First-principles data

formula & space group & system & lab value & method & remark & result \\
\hline
HoNi₂Sb₂ & P4/nmm, no. 129 & - & - & GGA-PBE & - & volume per atom 19 Å³/atom \\
orthorhombic PtSi & - & - & - & GGA-PBEsol & - & DOS near E$_{F}$ (about ±0.4 eV) 0.252 states/eV per atom \\
HfW$_{2}$TiSi$_{4}$ & Pm, No. 6 & -0.5% biaxial strain in the (001) plane & - & SevenNet-0 (machine-learned potential) & - & total energy per atom referenced to zero strain 0.267 meV per atom; mean in-plane normal stress in the tension-positive convention -0.555 GPa \\
TaNbAl$_{6}$ & P4/mmm, No. 123 & - & - & PET-OMat-S (machine-learned potential) & - & enthalpy of formation -0.2 eV per atom \\
ZrSi$_{5}$N$_{8}$ & I$\bar{4}$, No. 82 & on the lattice of GeSi5N8 & - & PBE0@PBE & - & theoretical energy gap 5.6 eV \\
TiCrC$_{2}$ & R$\bar{3}$m, No. 166 & -0.75% biaxial strain in the (11-20) plane & - & PET-OMAD-S (machine-learned potential) & - & volume per atom 9 Å³/atom \\
NbMo & Pm-3m & - & - & DFT-LDA & - & DOS near E$_{F}$ (about ±0.2 eV) 0.581 states/eV per atom; average Fermi velocity 8.597 10⁵ m/s; Drude ħω_p (rms average over x, y and z) 8.569 eV; ρ$_{0λ}$ averaged over transport directions 6.173 10⁻¹⁶ Ω m² \\
Zn$_{4}$SSe$_{2}$Te & I$\bar{4}$, No. 82 & - & - & GGA-PBE & - & incompressibility 55 GPa \\
litharge (PbO) & - & - & - & DFT-LDA & without LO-TO splitting & highest-frequency Γ mode without LO–TO splitting 422 cm^-1 \\
TiYAl$_{2}$O$_{6}$ & P$\bar{3}$m1, No. 164 & - & - & WC & doubtful: the average over energy may be far from the value at the Fermi level itself, and can even change the other way & DOS near E$_{F}$ (about ±0.2 eV) 0.282 states/eV per atom \\
ScAl$_{2}$N$_{3}$ & Cmc2$_{1}$, No. 36 & - & - & GGA-PBEsol & doubtful & hole conductivity effective mass (directional harmonic mean) 1.697 m_0 \\
ferroelectric orthorhombic HfO$_{2}$ & - & -1.6% uniaxial strain along [010] & unstrained HfO2 (monoclinic, P21/c): smallest direct gap = 5.61 eV (powder, 300 K, diffuse reflectance) & rev-vdW-DF2 & - & theoretical minimum direct energy gap 4.539 eV \\
Fe$_{6}$CoPt & P4/mmm, No. 123 & -3% uniaxial strain along [110], other dimensions held & - & GGA-PBE & - & average nearest-neighbour interatomic distance 2.473 Å; minimum distance from Co to its nearest neighbors 2.450 Å; longest center-to-vertex distance in the Co coordination polyhedron 2.450 Å \\
GaS & - & sheet, -0.8% uniaxial strain in its plane, at right angles to a shortest lattice vector & - & PET-OMat-S (machine-learned potential) & - & frequency of the lowest Γ-point optical mode (negative values denote imaginary frequencies) 67.71 cm^-1 \\
Ge2Si & I-4m2 & - & - & GFN1-xTB (tight binding) & - & volume per atom 24 Å³/atom \\
GeS & Fm$\bar{3}$m, No. 225 & - & - & rVV10 & - & Debye temperature from elastic constants 395.8 K \\
GaSb & P$\bar{6}$m2, No. 187 & - & GaSb (zincblende, F-43m): density = 5.62 g/cm³ & GGA-PBE & - & mass density 6.570 g/cm³; average nearest-neighbour interatomic distance 3.175 Å; unit-cell edge length a 3.323 Å; lattice constant c 5.060 Å; mean distance d$_{avg}$ of the 12 nearest atoms from the Ga site 3.249 Å \\
Li2MnCl4 & Fmmm & +3% biaxial strain in the (001) plane & - & GGA-PBEsol & - & highest spin moment of any atom 4.557 μ_B \\
RbKV$_{2}$F$_{10}$ & Pmc2$_{1}$, No. 26 & - & - & r²SCAN & - & net magnetization 0.0 μB/atom \\
InGaP2 & P3m1 & +3.6% shear strain between [1-100] and [11-20] & - & GFN1-xTB (tight binding) & - & total energy per atom referenced to zero strain 3.198 meV per atom; stress in shear 1.198 GPa \\
PbSi$_{4}$C$_{5}$ & R3m, No. 160 & -1% uniaxial strain along [0001] & - & PET-OMat-S (machine-learned potential) & - & volume per atom 12 Å³/atom \\
Hf$_{3}$ZrS$_{5}$Se$_{3}$ & Cm, No. 8 & -0.5% biaxial strain in the (100) plane & - & r²SCAN+D3(BJ) & - & unit-cell edge length a 24.97 Å; lattice constant b 3.666 Å; lattice constant c 6.344 Å; mass density 6.045 g/cm³; average nearest-neighbour interatomic distance 2.569 Å; minimum distance from Zr to its nearest neighbors 2.551 Å \\
TiTaRu$_{2}$ & P4/mmm, No. 123 & on the lattice of TiWRu2 & - & GGA-PBE & - & average nearest-neighbour interatomic distance 2.656 Å; mean distance d$_{avg}$ of the 14 nearest atoms from the Ta site 2.895 Å \\
wurtzite H$_{4}$NF & - & -1% biaxial strain in the (0001) plane & - & DFT-LDA & - & total energy per atom referenced to zero strain 0.201 meV per atom; mean in-plane normal stress in the tension-positive convention -0.369 GPa \\
alpha-HGaO$_{2}$ & - & - & - & GGA-PBEsol & - & longest center-to-vertex distance in the H coordination polyhedron 1.043 Å \\
1T-NiTe$_{2}$ & P$\bar{3}$m1, No. 164 & -0.75% biaxial strain in the (10-10) plane & - & PBE+D3(BJ) & - & frequency of the lowest Γ-point optical mode (negative values denote imaginary frequencies) 83.50 cm^-1 \\
FeCoSn$_{2}$ & P6/mmm, No. 191 & +3.6% biaxial strain in the (0001) plane, other dimensions held & - & GGA-PBEsol & - & DOS near E$_{F}$ (about ±0.4 eV) 0.900 states/eV per atom; electron spin polarization in an energy window around E$_{F}$ -10.54 %; highest spin moment of any atom 2.210 μ_B \\
Sb$_{4}$S$_{4}$BrI$_{3}$ & Pm, No. 6 & +0.5% uniaxial strain along [001] & - & PET-OMat-S+D3(BJ) (machine-learned potential) & - & volume per atom 28 Å³/atom \\
rock-salt ScN & Fm-3m & +1.5% biaxial strain in the (001) plane & unstrained ScN (Fm-3m): band gap = 0.9 eV & B3LYP & - & theoretical energy gap 1.4 eV \\
GeSi$_{3}$ & C2/m, No. 12 & at 2 GPa & - & DFT-LDA & - & theoretical minimum direct energy gap 0.744 eV \\
Ca$_{2}$SSe & P$\bar{6}$m2, No. 187 & - & - & r²SCAN & - & volume per atom 30 Å³/atom \\
CuZn & Pm$\bar{3}$m, No. 221 & on the lattice of AuZn & - & GGA-PBE & - & average nearest-neighbour interatomic distance 2.761 Å; mean distance d$_{avg}$ of the 8 nearest atoms from the Cu site 2.761 Å \\